First-principles data

compound	space group	system	method	remark	result	observed
Mn2AgSnTe4	I-42m, no. 121	-	hybrid DFT (HSE06)	-	largest local spin magnetic moment μ_spin 4.432 Bohr magnetons	-
FeCoCl3I	P1, no. 1	fixed CuCoCl3I cell	DFT (PBEsol)	-	largest local spin magnetic moment μ_spin 3.382 Bohr magnetons	-
Ca2CuAgNiO2S2	I-4m2, no. 119	-	hybrid DFT (HSE06)	doubtful: the run may have ended in a false, metastable or unconverged electronic or spin state	largest local spin magnetic moment μ_spin 0.002 Bohr magnetons	-
V8O15	P-1	+1.5% uniaxial strain along [010]	hybrid DFT (HSE06)	-	largest local spin magnetic moment μ_spin 1.425 Bohr magnetons	-
TiVO4	Pmc21	+0.75% biaxial strain in the (001) plane	MS2	-	largest local spin magnetic moment μ_spin 1.036 Bohr magnetons	-
Rb5RhTeO2	P4/mmm, no. 123	-	DD-r²SCANH	-	largest local spin magnetic moment μ_spin 1.517 Bohr magnetons	-
PbMoF6	I4/m, no. 87	-	HSEsol	-	largest local spin magnetic moment μ_spin 1.273 Bohr magnetons	-
EuCuSF	P4/nmm, no. 129	+2% uniaxial deformation along [001], cell otherwise fixed	hybrid DFT (HSE06)	-	largest local spin magnetic moment μ_spin 6.710 Bohr magnetons	-
OsSe2Br12	C2/m, no. 12	-	rVV10	-	largest local spin magnetic moment μ_spin 1.246 Bohr magnetons	-
Bi2RuAlO6	R-3, no. 148	-	HSEsol	-	largest local spin magnetic moment μ_spin 0.762 Bohr magnetons	-
VIrCoGa	F-43m, no. 216	-	hybrid DFT (HSE06)	-	largest local spin magnetic moment μ_spin 1.764 Bohr magnetons	-
Cs4IrS4	C2/m	+3% uniaxial strain along [100], other dimensions held	HLE17	not the ground state	largest local spin magnetic moment μ_spin 1.446 Bohr magnetons	-
iron(III) phosphate	I4_1/a, no. 88	at 6 GPa	hybrid DFT (HSE06)	-	largest local spin magnetic moment μ_spin 4.238 Bohr magnetons	FePO4 (Pnma): ordered moment = 4.15 μB (for Fe, at 2 K, by neutron diffraction, on a powder)
CsMoSO6	P312	-	LAK	-	largest local spin magnetic moment μ_spin 0.826 Bohr magnetons	-
SrCoPdO6	P-31m, no. 162	-	WC	-	largest local spin magnetic moment μ_spin 1.165 Bohr magnetons	-
β-oxygen	R-3m, no. 166	-	r²SCAN+D3(BJ)	-	largest local spin magnetic moment μ_spin 0.832 Bohr magnetons	-
Co2Pt2NiAl	C2/m	spins parallel	DFT-LDA	-	largest local spin magnetic moment μ_spin 1.360 Bohr magnetons	-
TiMoTaO6	P-31c, no. 163	-3% [11-20] uniaxial strain	DFT (PBEsol)	-	largest local spin magnetic moment μ_spin 1.981 Bohr magnetons; total energy per atom referenced to zero strain 8.222 meV/atom; uniaxial stress (tension positive) -7.511 GPa	-
C10H12Br2CuN4O2	P-1, no. 2	-	r²SCAN+D3(BJ)	-	largest local spin magnetic moment μ_spin 0.556 Bohr magnetons	-
Ba2EuSb2	P-3m1, no. 164	-	EV93	-	largest local spin magnetic moment μ_spin 6.666 Bohr magnetons	-
lead ferrotantalate	Pmm2, no. 25	-	LDA+U	not the ground state	largest local spin magnetic moment μ_spin 4.167 Bohr magnetons	Pb2FeTaO6 (alloy, R3m): ordered moment = 3.08 μB (for Fe, 10 K, neutron powder diffraction)
MnHg3Se4	P-43m, no. 215	ε_biax = -0.5% in the (111) plane	hybrid DFT (HSE06)	-	largest local spin magnetic moment μ_spin 4.437 Bohr magnetons	-
NaFeH3	P6_3/mmc, no. 194	spin spiral, turn angle 90°	DFT (PBEsol)	-	largest local spin magnetic moment μ_spin 0.066 Bohr magnetons	-
Co2CrGaO6	R3	+1.6% biaxial strain in the (0001) plane, other dimensions held	vdW-DF-C09	-	largest local spin magnetic moment μ_spin 2.482 Bohr magnetons	-